Computed values

Formula	Space group	System	Method	Remark	Largest on-site spin moment [μB]	experiment
ZrMnFe	Cm	-	PBE	-	1.730	-
orthorhombic AgMnTiO₄	No. 62	-	r2SCAN	-	3.790	-
orthorhombic MnFeF₄	No. 65	-	PBEsol	-	4.493	-
rhombohedral TiVO₃	No. 161	ε_biax = -2.4% in the (112̄0) plane	PBE+U	-	2.326	-
EuRe2AlC	Cmcm	-	PBE+U	-	6.640	-
trigonal WVMo₂Te₈	No. 156	-	LDA	-	0.718	-
monoclinic ZnVF₅	No. 15	-	r2SCAN	-	1.870	-
PbFePO5	C2/m	-	PBE+U	-	4.260	-
LaMnO3	R-3c	-	r2SCAN	-	3.392	LaMnO3 (orthorhombic perovskite, Pnma): ordered moment = 3.87 μB (powder, for Mn, earlier experiment)
orthorhombic GdRhAg	No. 62	-	PBE+U	-	6.920	-
Cr2AlVSe6	R3	-	rSCAN	-	3.125	-
SrYFe2O5	I4/mmm	-	r2SCAN	-	3.830	-
orthorhombic CrVO₄	-	-	PBE	not the ground state	2.914	ordered moment = 2.1 μB (for Cr, 4.2 K)
trigonal Li₂FeP₂S₆	No. 149	ε_biax = +0.5% in the (0001) plane	PBE	-	3.399	-
tetragonal LaGdV₂O₆	No. 123	-	r2SCAN	not the ground state	6.959	-
cubic Ba₂BiIrO₆	No. 225	-	LAK	-	1.247	-
orthorhombic Eu₂Rh₃Zn₂Al₇	No. 63	-	PBE+U	-	6.700	-
cubic MnNi₇O₁₂	No. 204	-	PBE+U	-	4.640	-
monoclinic Li₃Ni₂VO₆	No. 12	-	r2SCAN	-	1.520	-
cubic Pb₂NiWO₆	No. 225	-	PBE+U	-	1.810	-
cubic CuAlCr₄S₈	No. 216	ε_biax = +1% in the (111) plane	LDA	-	3.022	unstrained CuAlCr4S8 (F-43m): ordered moment = 2.2 μB (for Cr, 2 K, powder neutron diffraction)
TiMnO4	Cmmm	-	rVV10	-	2.647	-
CrVO4-type FeVO₄	-	sheared by +2.25% between the [001] and [010] axes	revTPSS	not the ground state	4.014	unstrained FeVO4 (P-1): ordered moment = 4.51 μB (for Fe, the largest of three sites, along the ellipse's major axis, at 2 K, by neutron diffraction)
triclinic PbV₂P₄O₁₄	No. 2	-	PBE+U	-	1.910	-
orthorhombic Ni₂Ag₃Sn₂	No. 62	-	PBE	-	0.000	-
rhombohedral LaSb₂FeO₆	No. 146	P = 7.5 GPa	PBEsol	-	3.872	-
orthorhombic BaNi₂Si₂O₇	No. 63	-	PBE+U	-	1.800	-
trigonal KZnErH₆	No. 156	-	PBEsol	not the ground state	2.567	-
rhombohedral GdYPt₂Bi₂	No. 160	-	LAK	-	6.777	-
KCrAs2O7	C2	-	r2SCAN	-	2.852	-
tetragonal FeF₂	No. 136	-	PBE	-	3.767	ordered moment = 4 μB (for Fe, 23 K)
Li3SbNi2O6	C2/c	-	PBEsol+U	-	1.687	Li3SbNi2O6 (C2/m): ordered moment = 1.62 μB (for Ni, low-temperature neutron powder diffraction)